Simulation summary

Crystal & Symmetry & Case & Theory & Remark & Result & measured \\
\hline
α-quartz SiO2 & P3221 & - & LAK & doubtful & hole effective mass (harmonic mean over directions) 3.249 m_0 & - \\
ZrPtS4 & - & atomically thin sheet, -2% in-plane uniaxial strain perpendicular to the shortest lattice vector & PBE & - & calculated minimum direct band gap 1.013 eV & - \\
SrCu2Ga & R-3m, #166 & +1% strain along [0001], no Poisson relaxation & r²SCAN & - & density of states within about 0.2 eV of the Fermi energy 0.445 states/eV per atom; Fermi velocity averaged over the Fermi surface 6.627 10⁵ m/s; ΔE vs. the undeformed cell 0.555 meV per atom; uniaxial stress σ (positive in tension) 0.996 GPa & - \\
InAlPSb & R3m, #160 & -1% isotropic strain within the (0001) plane & LDA & - & ΔE vs. the undeformed cell 2.279 meV per atom; mean in-plane stress σ∥ (positive = tensile) -1.391 GPa & - \\
LiAsZr2O6 & P4/mmm & - & MACE-MPA-0 (machine-learned potential) & - & formation energy per atom -2.17 eV per atom & - \\
MnBr2 & - & atomically thin sheet & PBE & - & lowest q = 0 optical phonon frequency ν_opt (minus sign if imaginary) 77.78 cm^-1 & - \\
SnSi2O6 & C2, #5 & -1.5% isotropic strain within the (001) plane & PBEsol & - & maximum first-shell O–neighbour separation r_max 1.648 Å; relative change in the (001) interplanar spacing 0.623 % & - \\
orthorhombic NaOH & - & uniaxial [010] strain of -4.5% & PBE & - & ΔE vs. the undeformed cell 2.172 meV per atom; uniaxial stress σ (positive in tension) -1.158 GPa & - \\
AlPO4 & P63mc, #186 & +1.2% isotropic strain within the (0001) plane & HSE06@PBE & - & calculated minimum direct band gap 7.029 eV & - \\
Na2SnWO6 & R-3, #148 & - & PBEsol & - & lowest q = 0 optical phonon frequency ν_opt (minus sign if imaginary) 70.61 cm^-1; average high-frequency dielectric constant 4.780 & - \\
Sc2Bi2AsCl & P3m1, #156 & - & vdW-DF-cx & - & density of states within about 0.4 eV of the Fermi energy 0.711 states/eV per atom & - \\
BeTeO4 & I-4 & +5.4% shear strain between [100] and [001] & GW (G0W0 from PBE) & - & calculated minimum direct band gap 5.784 eV & - \\
SnGe & Pmma, #51 & - & r²SCAN & - & volume per atom 28.9 Å3/atom & - \\
KYCr2O6 & P-6m2, #187 & - & PBE & - & density of states within about 0.2 eV of the Fermi energy 0.431 states/eV per atom; degree of spin polarisation around EF 70.26 %; maximum site-projected spin moment 1.479 μB & - \\
Ag2SnBr4Cl2 & I4/mmm & - & AM05 & - & lowest q = 0 optical phonon frequency ν_opt (minus sign if imaginary) -96.44 cm^-1 & - \\
Hf2ZrMoN4 & P-6m2 & P-6m2 order with 14% unlike pairs & LDA & - & density of states within about 0.4 eV of the Fermi energy 0.429 states/eV per atom & - \\
SnTe & Fm-3m, #225 & in the GeTe lattice & PBEsol & - & mean nearest-neighbour (NN) spacing 2.951 Å; avg. NN distance at the Sn site (6 neighbors) 2.951 Å & - \\
LiBiCl4 & - & atomically thin sheet & PBE & - & electron affinity χ 4.66 eV & - \\
NaLaZr2O6 & P4/mmm, #123 & in the NaLaTi2O6 lattice & PBEsol & - & mean nearest-neighbour (NN) spacing 2.077 Å; avg. NN distance at the Zr site (6 neighbors) 1.950 Å & - \\
corundum-type Ti2O3 & R-3c, #167 & -0.5% isotropic strain within the (10-10) plane & PBEsol & - & volume per atom 10.1 Å3/atom & unstrained Ti2O3 (R-3c): volume 10.53 Å³/atom (diffraction) \\
MgAl & Pm-3m, #221 & - & SCAN & - & formation energy per atom 0.07 eV per atom & - \\
Ru3Sb4 & C2/m, #12 & - & PET-OMAD-S (machine-learned potential) & - & formation energy per atom -0.11 eV per atom & - \\
Al4SbAs3 & P-43m, #215 & - & PW91 & - & Poisson's ratio (Voigt–Reuss–Hill average) 0.254; HV (empirical estimate) 5.547 GPa; polycrystalline longitudinal elastic wave velocity vl 5.438 km/s; polycrystalline transverse sound velocity 3.122 km/s; θD from elastic constants 352.9 K & - \\
PtAuNi2Si4 & Pm, #6 & - & SevenNet-0 (machine-learned potential) & - & lowest q = 0 optical phonon frequency ν_opt (minus sign if imaginary) 44.03 cm^-1 & - \\
Ta2SnTiO8 & I-42m, #121 & - & r2SCAN+rVV10 & - & formation energy per atom -2.68 eV per atom & - \\
SiSn & Fm-3m, #225 & - & PBEsol & doubtful: it includes the strain energy of another functional's geometry & ΔE relative to P-3m1 65.23 meV per atom & - \\
SrSn2 & P6/mmm, #191 & - & PET-MAD-S 1.6 (machine-learned potential) & - & lowest q = 0 optical phonon frequency ν_opt (minus sign if imaginary) 47.63 cm^-1 & - \\
YTaO4 & C2/m, #12 & - & AM05 & - & calculated minimum direct band gap 4.363 eV & YTaO4 (C2/c): band gap 5.0 eV (transmittance) \\
GeSi3C3Sn & C2, #5 & +3% isotropic strain within the (001) plane & PBEsol & - & ΔE vs. the undeformed cell 20.92 meV per atom; mean in-plane stress σ∥ (positive = tensile) 7.930 GPa & - \\
rutile SnO2 & - & at a pressure of 5 GPa & PBE & - & Voigt–Reuss–Hill shear modulus 85.85 GPa; Hill-averaged Young's modulus 225.1 GPa; C11 233.8 GPa; C12 173.8 GPa; C13 149.3 GPa & SnO2 (P42/mnm) at ambient pressure: shear modulus 101.8 GPa (single crystal, average of measured elastic constants), Young's modulus 263 GPa (298 K), C11 261.7 GPa (single crystal), C12 177 GPa (single crystal, ultrasonic pulse superposition), C13 155.5 GPa (single crystal) \\
HfTa3C4 & Pmmm, #47 & - & optB86b-vdW & doubtful: it includes the strain energy of another functional's geometry & formation energy per atom -0.80 eV per atom & - \\
W5GeSi2 & Ima2, #46 & - & PET-MAD-S 1.6 (machine-learned potential) & - & volume per atom 14.5 Å3/atom & - \\